First-principles data

PbCaSr2Te4 in P2/m, neutral O_{i} defect, 32-atom cell, chemical potentials of the pure elements by SevenNet-l3i5 (machine-learned potential) -> defect formation energy -1.5 eV
NiCu5 in C2/m, (100) surface, 11.3 Å film by MEAM (force field) -> surface energy per unit area 1.4 J/m^2
InZn2Sb2(11-20) surface in P-3m1, 4.3 Å thick film by DFT (PBEsol) -> surface energy per unit area 0.4 J/m^2
Zr2ZnGa3 in R-3m, neutral O interstitial, 24-atom cell, from the pure elements by HSE06 hybrid DFT (remark: doubtful: it includes the strain energy of another functional's geometry) -> defect formation energy -1.5 eV
Ag7Pd5(100) surface in C2/m, 19.3 Å thick film by r2SCAN meta-GGA -> work function Φ 4.8 eV
Cd4HgSSe4 in Imm2, (100) surface, 8.6 Å film by HSE06 hybrid DFT -> calculated energy band gap 2.0 eV
ScCo2Al in Pm-3m by r2SCAN meta-GGA -> density of states within about 0.4 eV of the Fermi energy 0.474 states/eV per atom, Voigt-Reuss-Hill Poisson ratio ν_VRH 0.254, v_L (polycrystal) 6.821 km/s, transverse acoustic velocity v_T in polycrystalline form 3.919 km/s, Debye characteristic temperature from elastic data 550.6 K
zinc blende beryllium polonide in F-43m by PET-MAD-S 1.6 (machine-learned potential) -> mean atomic volume 25 A^3/atom
VRh3 in Pm-3m by r2SCAN meta-GGA -> density of states within about 0.4 eV of the Fermi energy 0.679 states/eV per atom
Hf2Co2Au in P4/mbm, (100) surface, 10.4 Å film by HSE06 hybrid DFT -> work function Φ 3.8 eV
α-spodumene (AlLiSi2O6), (001)-oriented surface, 4.9 Å thick film by r²SCAN+D3(BJ) -> valence band maximum below the vacuum level 6.5 eV
ordered PtSe1.6Te0.4 in P-3m1, neutral Se_{Pt} defect (site 2 of 3), 45-atom cell, chemical potentials of the pure elements by PET-OMAD-S (machine-learned potential) (remark: doubtful: it includes the strain energy of another functional's geometry) -> defect formation energy 1.5 eV
FeAlCa6O2 in Fm-3m by r²SCAN+SOC (remark: doubtful) -> net spin moment 0.4 Bohr magnetons per atom
AgSrBaSb in F-43m, Pb_{Sb} defect, on 1 of 8 sublattice sites by TM (remark: doubtful) -> energy of substitution 1.1 eV
ZnTe (zinc telluride), (110)-oriented surface, 8.6 Å thick film by optB86b-vdW -> calculated energy band gap 1.7 eV [experiment: bulk ZnTe (cubic, F-43m): band gap = 2.25 eV (300 K)]
Zr6Hf2SiCN4 in C2 by r2SCAN meta-GGA -> average distance between C and its 6 nearest neighbours 2.291 Å, average distance between Si and its 6 nearest neighbours 2.513 Å
FeYC in P42/mmc, Sr_{Y} defect, on 1 of 8 sublattice sites by DFT (PBEsol) -> energy of substitution 2.3 eV
La3GeSe2 in Immm, neutral La interstitial, 30-atom cell, from the pure elements by HSE06 hybrid DFT (remark: doubtful: it includes the strain energy of another functional's geometry) -> defect formation energy 4.2 eV
Fr4K2ICl5 in P-3m1 by PET-MAD-S 1.6 (machine-learned potential) -> VRH shear modulus G 5.54 GPa, polycrystalline Young's modulus (Hill) 14.64 GPa, single-crystal elastic constant C11 20.27 GPa, single-crystal elastic constant C12 7.81 GPa, single-crystal elastic constant C13 11.05 GPa, single-crystal elastic constant C33 23.20 GPa
wurtz-stannite ZnAg2SiS4 by optB88-vdW (remark: doubtful: it includes the strain energy of another functional's geometry) -> formation energy per atom -0.6 eV/atom
Ag2Au6Mn(100) surface in C2/m, 8.6 Å thick film by PBEsol+DMFT -> long-time d-shell moment in the paramagnet (maximum over sites) 4.018 μ_B, largest instantaneous d-shell moment m_inst 4.089 μ_B
In6Au12Pd in R-3 by optB88-vdW (remark: doubtful: it includes the strain energy of another functional's geometry) -> formation energy per atom -0.1 eV/atom
YMg3Ca2(110) surface in P4/mmm, 10.8 Å thick film by r²SCAN+D3(BJ) -> density of states within about 0.2 eV of the Fermi energy 0.871 states/eV per atom
AlV3Zr2 in R-3m by DFT (PBEsol) -> density of states within about 0.4 eV of the Fermi energy 1.502 states/eV per atom, VRH shear modulus G 42.30 GPa, polycrystalline Young's modulus (Hill) 115.3 GPa, single-crystal elastic constant C11 188.9 GPa, single-crystal elastic constant C12 130.2 GPa, single-crystal elastic constant C13 98.90 GPa
Au3Pt, film, in (110) orientation,, ~8 Å thick ({100} of the parent cubic lattice), outermost Au replaced by Ag by MS-B86bl -> density of states within about 0.2 eV of the Fermi energy 0.416 states/eV per atom
D019 Ir3W, Pt_{W} defect, on 1 of 6 sublattice sites by DFT (PBEsol) -> density of states within about 0.4 eV of the Fermi energy 0.701 states/eV per atom
LuPO4 in I41/a by HISS -> calculated largest E_g near the Fermi energy 8.914 eV, calculated electronic gap between occupied and empty levels 8.914 eV [experiment: LuPO4 (I41/amd): optical gap = 8.6 eV (host exciton creation energy)]
RhZnF6 in R-3, Sb_{Rh} defect, on 1 of 4 sublattice sites by HSE06 hybrid DFT -> calculated largest E_g near the Fermi energy 2.356 eV, total magnetic moment per cell 2 μ_B, largest atomic spin magnetic moment 0.445 μ_B
CsBH4 (caesium borohydride) in F-43m by HISS -> calculated energy band gap 7.5 eV
GdZnSn2 in P4/nmm by DFT (PBEsol) -> lowest zone-centre optic mode frequency (negative when imaginary) 56.02 cm-1
Ag2SO3 (silver sulfite) in P21/c, (001)-oriented surface, 9.4 Å thick film by HSE12 -> calculated energy band gap 4.2 eV [experiment: bulk Ag2SO3 (P21/c): optical gap = 3.31 eV (powder, UV-vis diffuse reflectance)]
PtSn2S4Se2 in Cm, free-standing 2D crystal, number of layers: 2 by r²SCAN-L (remark: doubtful) -> valence band maximum below the vacuum level 6.1 eV